Computed values

| Formula | Symmetry | Case | measured | Functional | Remark | V/N [Å3/atom] |
|---|---|---|---|---|---|---|
| ordered Sn₀.₂₅Si₀.₇₅ | P3m1 | - | - | r2SCAN | - | 23.5 |
| ordered Sn₀.₄₃₇₅Ge₀.₅₆₂₅ | P3m1 | - | - | GFN1-xTB (tight binding) | - | 27.8 |
| CdSnSeTe | R3̄m | - | - | rev-vdW-DF2 | - | 28.5 |
| Sc-Ir-Co compound ScIrCo₄ | F4̄3m | - | - | PBEsol | - | 12.3 |
| W-Pt compound W₃Pt | P2/m | - | - | HSE06 | - | 15.7 |
| yttrium indium gallium nitride YIn₂GaN₄ | Pm | - | - | HSE06 | - | 14.9 |
| Ba₂N₂F | C2/c | - | - | r2SCAN | - | 19.8 |
| BAl₃N₃P | Amm2 | - | - | PBEsol | - | 11.1 |
| Cu2CdSnS2Se2 | C2 | -0.75% biaxial strain in the (001) plane | - | PBEsol | - | 22.1 |
| Mg2AuRh | Fm-3m | - | - | MACE-MPA-0 (machine-learned potential) | - | 16.3 |
| Zr2SiGeO8 | I-4m2 | - | - | PBEsol | - | 11.3 |
| Ca-Zn-Ga-Al compound CaZn₂GaAl | F222 | - | - | LDA | - | 17.9 |
| K-Na-Ca-Sn compound KNaCaSn | F4̄3m | - | - | r2SCAN+D3(BJ) | - | 29.8 |
| InAsO₄ | I4₁/amd | - | - | r2SCAN | - | 12.2 |
| CuAl2-type FeSn₂ | - | - | volume = 18.97 Å³/atom (diffraction) | BEEF-vdW | not the ground state | 19.6 |
| Ag₈SF₆ | R3̄ | - | - | PBEsol | - | 15.5 |